We ran r2SCAN meta-GGA on Cs₂K₂ZnP₂ in R3̄m, no. 166 and found that its frequency of the lowest Γ-point optical mode (negative values denote imaginary frequencies) is 40.03 1/cm, its mean electronic dielectric constant ε_∞ is 4.465 and its direction-averaged n(0) is 2.113.
When Y₂PtCu in Fm3̄m, no. 225 is calculated with mBEEF, the formation energy from the elements is -0.84 eV atom⁻¹.
When Ca₆SeS₅ in P6̄2m, no. 189 is calculated with DFT-LDA, the bulk modulus B is 67 GPa.
We ran PET-OMat-S (machine-learned potential) on Mo₂SiP in P4mm, no. 99 and found that its elastic constant C44 is 146.2 GPa, its ν_H is 0.222, its v_L (polycrystal) is 7.381 km/s, its shear sound speed (polycrystalline) is 4.411 km/s and its Debye temperature derived from elastic moduli is 603.5 K.
When rock-salt indium monoarsenide in Fm3̄m, no. 225 (-2% equibiaxial strain in (001)) is calculated with DFT-LDA, the density of states within about 0.2 eV of the Fermi energy is 0.556 states/eV per atom and the ⟨v_F⟩ is 8.575 10⁵ m/s.
We ran r2SCAN+rVV10 on SrNi₂In₂ in I4/mmm, no. 139 and found that its density of states within about 0.2 eV of the Fermi energy is 0.665 states/eV per atom.
We ran DFT (PBEsol) on manganese monoselenide (MnSe) in R3̄m, no. 166 and found that its calculated electronic band gap is 0.31 eV. In the lab, MnSe (NaCl type, Fm-3m) shows a band gap of 2.5 eV.
We ran PET-OMat-S (machine-learned potential) on InGaSTe2 in Cc (-0.5% biaxial strain in the (001) plane) and found that its V/N is 32.7 Å^3/atom.
We ran DFT (PBEsol) on Zn3CdP8 in P1 and found that its mean electronic dielectric constant ε_∞ is 10.26 and its direction-averaged n(0) is 3.204.
When LuAlSi₂ in P3̄m1, no. 164 is calculated with r2SCAN meta-GGA, the phonon-induced electrical resistivity parallel to the basal plane at 300 K is 17.53 μΩ cm, the phonon-limited resistivity along the c axis at 300 K is 81.47 μΩ cm, the electron-phonon coupling parameter is 0.391 and the electron mean free path (EMFP) at 300 K is 9.562 nm.
We ran r2SCAN+rVV10 on NbAl2Mn3 in P4/mmm (on the lattice of HfAl2Mn3) and found that its density of states within about 0.2 eV of the Fermi energy is 0.566 states/eV per atom, its spin polarization near E_F is -7.12 % and its largest local magnetic moment (spin contribution) is 3.621 μ_B.
We ran r2SCAN meta-GGA on Li₂ZnGeTe₄ in I4̄2m, no. 121 and found that its average electron effective mass is 0.25 m₀.
When Ba₂Rh₂Al in R3̄m, no. 166 is calculated with HSE06 hybrid DFT, the V/N is 32.6 Å^3/atom.
We ran DFT (PBEsol) on ordered MgMnSn₀.₂₅Si₀.₅Ge₀.₂₅ in I4mm, no. 107 and found that its net spin moment is 0.64 μB/atom.
When Ni₂AuCu in Cmmm, no. 65 is calculated with r2SCAN meta-GGA, the density of states within about 0.2 eV of the Fermi energy is 0.792 states/eV per atom, the spin polarization near E_F is -60.17 %, the largest local magnetic moment (spin contribution) is 0.608 μ_B, the free-carrier plasma energy averaged over all directions is 6.072 eV and the ρ_0λ averaged over transport directions is 7.912 10⁻¹⁶ Ω m².
We ran MACE-MPA-0 (machine-learned potential) on YPt₂Cu₃ in Imm2, no. 44 and found that its frequency of the lowest Γ-point optical mode (negative values denote imaginary frequencies) is 55.37 1/cm.
We ran DFT (PBEsol) on Fr₂CdTe₂ in Ibam, no. 72 (with the lattice vectors of Fr₂ZnTe₂) (remark: without LO-TO splitting) and found that its top zone-centre optical mode is 164 1/cm.
We ran HSE06 hybrid DFT on BaSrCdMoO₆ in F4̄3m, no. 216 and found that its average electron effective mass is 1.80 m₀.
We ran DFT (PBEsol) on SrZrSeO6 in P312 and found that its elastic constant C13 is 51.59 GPa, its elastic constant C33 is 103.9 GPa, its elastic constant C44 is 38.30 GPa, its ν_H is 0.308, its v_L (polycrystal) is 5.764 km/s and its shear sound speed (polycrystalline) is 3.038 km/s.
We ran r2SCAN-L on rock-salt ScS in Fm-3m (+2.4% uniaxial strain along [110]) and found that its V/N is 17.8 Å^3/atom. In experiments on unstrained ScS (Fm-3m), the volume is 17.23 Å³/atom (diffraction).
When ordered InSBr₀.₅I₀.₅ in Cm, no. 8 is calculated with PET-OMat-S+D3(BJ) (machine-learned potential), the modulus of rigidity (Hill average) is 8.80 GPa, the Young's modulus E in the Hill approximation is 22.90 GPa and the ν_H is 0.302.
We ran PET-MAD-S 1.6 (machine-learned potential) on K₂SnHfSe₄ in P2/m, no. 10 (+2.25% shear, axes [100] and [010]) and found that its strain energy per atom is 1.362 meV per atom and its shear stress σ_s is 0.703 GPa.
When ordered Ga₀.₅Al₀.₅P in P2/m, no. 10 is calculated with PET-OMAD-S (machine-learned potential), the V/N is 20.6 Å^3/atom.
When tetragonal diplatinum silicide is calculated with DFT-LDA, the formation energy from the elements is -0.47 eV atom⁻¹. When it is measured, the formation enthalpy is -213 kJ/mol, or -0.737 eV/atom (298 K).